When Ag6Ge4Si6P12S (space group I-43m) is calculated with HSE06, the calculated band gap is 1.45 eV.
When Ni3MgO4 (space group P4/mmm) is calculated with r²SCAN+U, the calculated band gap is 3.45 eV.
When CdMg3Ba2As4 (space group C222) is calculated with HSE06+D3, the calculated band gap is 0.91 eV.
When GdCsS2 (space group P63/mmc) is calculated with HSE06, the calculated band gap is 3.12 eV.
We ran HSE06 on ZnCu2SiTe3S (space group Cm) and found that its calculated band gap is 1.11 eV.
We ran r2SCAN on NdNaF4 (space group P3) (remark: 4f levels left out) and found that its calculated band gap is 8.32 eV.
We ran r²SCAN+rVV10 on NF3·HF (space group Cm) and found that its calculated band gap is 6.48 eV.
When TiZr3Ba4O12 (space group P4/mmm) is calculated with DD-r²SCANH with spin-orbit coupling, the calculated band gap is 3.98 eV.
When tetragonal SnPbF4 is calculated with HSE06, the calculated band gap is 4.24 eV. Experiment gives SnPbF4 (fluorite, Fm-3m) a band gap of 3.5 eV (quenched to room temperature).
We ran HSE06 on NbTaAl2Sr2Ba2O12 (space group Pmmm) and found that its calculated band gap is 4.62 eV.
We ran GW (G0W0 from r²SCAN) on SnCaN2 (space group R-3m) (start: r²SCAN) and found that its calculated band gap is 2.94 eV. In the lab, it shows a band gap of 2.3 eV (UV-vis diffuse reflectance).
We ran r2SCAN on Cd6Nd2S9 (space group P-31m) (remark: 4f levels left out) and found that its calculated band gap is 2.14 eV.
We ran HSE06 on Cd4Sb3As (space group Pc) and found that its calculated band gap is 0.42 eV.
When Ta2O9Se2 (space group C2/m) is calculated with HSE06, the calculated band gap is 4.13 eV.
When Sn5CdRh4NbSc4Li5 (space group I-4) (start: r²SCAN) is calculated with GW (G0W0 from r²SCAN), the calculated band gap is 1.03 eV.
We ran r2SCAN on Mo2LuKO8 (space group Pbcn) and found that its calculated band gap is 3.89 eV.
When MgBi2O2F4 (space group P21/c) is calculated with HSE06, the calculated band gap is 4.44 eV.
We ran HSE06 on LaPaO4 (space group R-3m) and found that its calculated band gap is 5.04 eV.
When Al2HfTi5N9H2 (space group P3m1) is calculated with r2SCAN, the calculated band gap is 0.00 eV.
We ran HSE06 on Al6RbCsGe2Sb4 (space group C2/c) and found that its calculated band gap is 0.38 eV.
We ran HSE06 on LaAgRu4O12 (space group C2/m) and found that its calculated band gap is 1.63 eV.
We ran HSE06 on Bi2Sb2Te3 (space group R-3m) and found that its calculated band gap is 0.00 eV.
We ran HSE06+D3 on Ca2CdSb2 (space group Pnma) and found that its calculated band gap is 0.57 eV.
When WYRaRbO6 (space group F-43m) is calculated with HSE06, the calculated band gap is 3.91 eV.